PBEsol run on tetragonal Hf2LaNaO6 (I-42m), with the lattice vectors of NaLaTi2O6 finished: calculated energy gap = 4.04 eV
HSE06@PBE run on CaMg2Sb2 (P-3m1), +1% uniaxial strain along [11-20] finished: calculated energy gap = 1.33 eV
HSE06@PBE run on anatase HfO2 (I41/amd) finished: calculated energy gap = 6.29 eV; vs lab value: HfO2 (phase not stated): band gap = 5.65 eV (indirect)
HSE06@PBE run on InS3Sb, 2D sheet, with the lattice vectors of InSbSe3 finished: calculated energy gap = 1.22 eV
rSCAN run on orthorhombic CoSiTi (Pnma), uniaxial strain ∥ [010]: +3% finished: calculated energy gap = 0.00 eV
LDA run on monoclinic CN2Ta6 (C2/m), biaxially strained by +2.4% in the (001) plane finished: calculated energy gap = 0.00 eV
LDA run on Mg2SiO4 (Fd-3m), -1.6% uniaxial strain along [110] finished: calculated energy gap = 5.13 eV; vs lab value: unstrained Mg2SiO4 (forsterite, olivine, Pnma): band gap = 8.8 eV (approximate)
PBEsol run on anatase TiO2 (I41/amd), -2.25% uniaxial strain along [001] finished: calculated energy gap = 1.98 eV; vs lab value: unstrained TiO2 (anatase, I41/amd): band gap = 3.2 eV (bulk value)
r2SCAN run on monoclinic CoFe (P21/m) finished: calculated energy gap = 0.00 eV; vs lab value: CoFe (phase not stated): band gap = 0 eV (metallic, no gap)
GW (G0W0@PBE) run on 2H epsilon-GaSe finished: calculated energy gap = 1.61 eV; vs lab value: band gap = 2.1 eV (layered bulk, photoluminescence)
PBEsol run on tetragonal ordered AlAs0.4Sb0.6 (I-4m2), biaxially strained by +1.5% in the (001) plane finished: calculated energy gap = 0.68 eV
PBE+D4 run on trigonal GaSeTeTl (P3m1), biaxially strained by -1.2% in the (0001) plane finished: calculated energy gap = 0.00 eV
PBE run on rhombohedral BiGa2P (R3m), -3% strain along the [0001] axis, no transverse cell relaxation finished: calculated energy gap = 0.00 eV
TPSS run on rhombohedral ordered Sn0.125Si0.875C (R3m), uniaxial strain ∥ [11-20]: +2% (remark: doubtful: the gap is so narrow that the bands may be crossed or inverted) finished: calculated energy gap = 0.10 eV
GW (G0W0@PBE) run on Al3P2As (P3m1) finished: calculated energy gap = 1.99 eV
PBEsol run on monoclinic GeO8Si2Sn (Pm) finished: calculated energy gap = 2.30 eV
PBEsol run on Be5Hf (P6/mmm), +3% shear strain between [1-100] and [0001] finished: calculated energy gap = 0.00 eV
LDA run on rhombohedral ordered Hg0.5Zn0.5Se (R3m), biaxially strained by +1.6% in the (11-20) plane finished: calculated energy gap = 0.00 eV
LDA run on monoclinic ordered GeS0.5Se0.5 (P21/m) finished: calculated energy gap = 0.85 eV; vs lab value: GeS0.5Se0.5 (alloy, Pnma): band gap = 1.28 eV (optical absorption)
PBEsol run on ordered Sn0.5Ge0.5O, 2D sheet, uniaxial strain of +1.2% parallel to the shortest primitive vector finished: calculated energy gap = 2.87 eV
HSE06@PBE run on trigonal ordered InP0.5As0.5 (P3m1), P3m1 configuration, 38% heteroatomic pairs finished: calculated energy gap = 0.73 eV
PBEsol run on orthorhombic N5Ti4V (Immm) finished: calculated energy gap = 0.00 eV
PBEsol run on half-Heusler BiNiSc (F-43m), biaxially strained by -0.8% in the (001) plane finished: calculated energy gap = 0.15 eV
PBE0 run on trigonal Mo2SSeTe2 (P3m1), biaxially strained by -2% in the (0001) plane finished: calculated energy gap = 1.13 eV
HSE06@PBE run on tetragonal FO2Ta (P4/mmm) finished: calculated energy gap = 3.41 eV; vs lab value: FO2Ta (Pm-3m): optical gap = 4.1 eV (powder, diffuse reflectance)
PBE run on rhombohedral Ge2MgO6Zn (R3), with the lattice vectors of MgZnSn2O6 finished: calculated energy gap = 1.60 eV
PBE0@PBE run on orthorhombic O5Ta2 (Cmmm), +1.5% strain along the [010] axis, no transverse cell relaxation finished: calculated energy gap = 4.67 eV; vs lab value: unstrained O5Ta2 (phase not stated): band gap = 3.9 eV
rev-vdW-DF2 run on MoReSn2S8 (P3m1), -1.2% uniaxial strain along [11-20] finished: calculated energy gap = 0.00 eV
r2SCAN run on trigonal ordered Ge0.25Si0.75O2 (P3m1) finished: calculated energy gap = 5.48 eV
optB86b-vdW run on monoclinic CoPdSi2 (P21) finished: calculated energy gap = 0.00 eV
LAK run on trigonal Hf2S7Se3Zr3 (P3m1) finished: calculated energy gap = 0.88 eV
PBE run on tetragonal LuO4Ta (P-4m2), at p = 4.5 GPa finished: calculated energy gap = 1.97 eV